DFT results

A neutral vacancy on the H sublattice (next to 1 F) in H₄PF in P6₃mc (36-atom supercell) was studied in GGA-PBEsol, where its computed maximum bandgap in the neighbourhood of the Fermi energy equals 3.631 eV and its computed occupied-unoccupied gap equals 1.005 eV.
the (100) AlVO₄ surface in I4̄m2 (3.7 Å thick film) was studied in GGA-PBE, where its ionisation energy equals 7.76 eV.
A sheet of CrBr3 in R-3 (2 layers) was studied in HSE06 hybrid DFT, where its electron affinity equals 4.51 eV.
Ga substituting for Si (site 4 of 4) in SiO₂ in P1 (1-in-8 replacement) was studied in PBEsol+D3 (remark: doubtful), where its total spin magnetic moment of the cell equals 0.049 Bohr magnetons and its largest local magnetic moment (spin contribution) equals 0.135 Bohr magnetons.
A neutral vacancy on the S sublattice (site 2 of 3) in ordered CdS₀.₆Se₀.₄ in R3m (relative to the pure elements, supercell of 30 atoms) was studied in MACE-MPA-0 (machine-learned potential), where its energy of formation equals 2.67 eV.
the (112̄0) SiC surface in R3̄m (4.6 Å thick film) was studied in PET-OMat-S (machine-learned potential), where its surface energy equals 2.36 J/m^2. When SiC (hexagonal, P63mc) is measured, the mean surface energy is 3 J/m².
The (100) surface of HfGeO4 in Cmmm (9.8 Å film) was studied in DFT-LDA, where its ionisation energy equals 8.01 eV.
the (112̄0) ZnSiN₂ surface in R3m (7.7 Å thick film) was studied in GGA-PBE, where its ionisation energy equals 5.49 eV.
the (100) ordered Ga₀.₅Al₀.₅As surface in Pmn2₁ (8.0 Å thick film) was studied in GGA-PBEsol, where its surface energy equals 0.74 J/m^2.
A neutral Ga-on-Sb antisite defect (site 5 of 5) in ordered In₀.₂Ga₀.₈Sb in Cm (relative to the pure elements, supercell of 30 atoms) was studied in GGA-PBEsol, where its energy of formation equals 0.99 eV.
Cd₈SeSTe₆ in Cm was studied in r²SCAN+D4 (remark: doubtful: it includes the strain energy of another functional's geometry), where its energy relative to the composition-weighted average of Cd₄SeTe₃ and Cd₄STe₃ in their Pm forms equals 0.208 meV/atom.
Within DFT-LDA, ordered CuBr₀.₂₅Cl₀.₇₅ in P4̄3m is found to have a harmonic mean of the directional hole effective masses of 0.742 m0, a G_VRH of 9.65 GPa, an E_VRH of 27.65 GPa, an ω_max(Γ) of the simulation cell of 270.9 cm-1, an energy relative to the composition-weighted average of CuCl and CuBr in their F4̄3m forms of 1.916 meV/atom and a Poisson's ratio from the Hill-averaged bulk and shear moduli of 0.433.
Within r2SCAN meta-GGA, the (112̄0) SnGe₂Se₂Te surface in P3m1 (8.3 Å thick film) (remark: doubtful: it includes the strain energy of another functional's geometry) is found to have a surface energy of 0.21 J/m^2.
The (11-20) surface of NaNbO2 in P63/mmc (7.4 Å film) was studied in revPBE (remark: doubtful: it includes the strain energy of another functional's geometry), where its surface energy equals 1.66 J/m^2.
A neutral In-on-Ag antisite defect in tetragonal AgInS₂ (32-atom supercell) was studied in GGA-PBEsol (remark: doubtful), where its total spin magnetic moment of the cell equals 0.221 Bohr magnetons and its largest local magnetic moment (spin contribution) equals 0.053 Bohr magnetons.
Within rSCAN, the (001) TiO₂ surface in Pnma (13.5 Å thick film) is found to have a computed energy band gap of 3.01 eV. Measurements on bulk TiO2 (anatase, I41/amd) find a band gap of 3.15 eV.
the (010) Ga₄Al₂Sb₃As₃ surface in Cm (6.3 Å thick film) was studied in GGA-PBEsol (remark: doubtful), where its electron work function equals 4.84 eV.
Neutral interstitial Sn in ordered SnS₁.₅Se₀.₅ in P3m1 (relative to the pure elements, supercell of 24 atoms) was studied in PBE+D3(BJ), where its energy of formation equals 0.36 eV.
Within WC, a (100) film of BaZn2Sn2 (about 7 Å thick, with Cs for the outermost Ba) is found to have a mean density of states in a window of roughly ±0.2 eV centred on E_F of 0.522 states/eV per atom.
A neutral Nb-on-Mo antisite defect in MoNbS₂Se₂ in P3m1 (relative to the pure elements, supercell of 24 atoms) was studied in PBE+D3(BJ), where its energy of formation equals -0.59 eV.
LiGaAsI in R3m was studied in GGA-PBE, where its lattice constant a equals 4.139 Å and its lattice parameter c equals 22.44 Å.
The (001) surface of rock-salt SnSe in Fm-3m (9.1 Å film) was studied in GGA-PBEsol, where its electron affinity equals 3.98 eV. As measured, SnSe (orthorhombic (GeS-type, Pnma)) has an electron affinity of 4.03 eV ((100) face, photoemission plus optical absorption).
Within BLYP, a (110)-oriented slab of SnPtTe₄ (film thickness ~11 Å, {100}-oriented with respect to the parent cubic axes, Hf in place of the outermost Pt) is found to have a computed energy band gap of 0.30 eV.
Sn substituting for Zr in Zr₃N₂ in R3̄c (8.33% Sn substitution) was studied in GGA-PBEsol, where its mean density of states in a window of roughly ±0.4 eV centred on E_F equals 0.463 states/eV per atom.
Within DFT-LDA, the (010) HfSiO₄ surface in Cmmm (6.5 Å thick film) is found to have an ionisation energy of 7.61 eV.
CdSn₂Cl₆ in P3̄1m was studied in GGA-PBEsol, where its lattice constant a equals 6.912 Å, its lattice parameter c equals 5.979 Å, its density ρ equals 3.776 g/cm³, its ⟨d_NN⟩ equals 2.680 Å and its average distance from Sn to its 6 nearest neighbors equals 2.823 Å.
Within MACE-MPA-0 (machine-learned potential), Nb₃TiO₈ in Cmmm is found to have a mean atomic volume of 11.9 Å^3/atom.
ordered Zr₀.₅Ti₀.₅O₂ in Pmc2₁ was studied in GGA-PBEsol, where its total (electronic + ionic) dielectric constant equals 16.7. When Zr0.5Ti0.5O2 (alpha-PbO2 type, Pbcn) is measured, the static permittivity is 42.4 (ceramic, at 8.3 GHz).
Within DFT-LDA, a 2D sheet of PtPBr in P3m1 (1-layer) is found to have a computed energy band gap of 1.35 eV.
ordered Sr₀.₅Ca₀.₅ in P4/mmm was studied in GGA-PBEsol, where its mean atomic volume equals 43.9 Å^3/atom.
Within PBE+D3(BJ), a 2D sheet of WTiMoS₆ in Cm (2 ML) (remark: doubtful) is found to have an electron affinity of 5.77 eV.
The (110) surface of Cu in Fm-3m (5.0 Å film) was studied in LDA (VWN) (remark: doubtful), where its mean density of states in a window of roughly ±0.2 eV centred on E_F equals 0.357 states/eV per atom.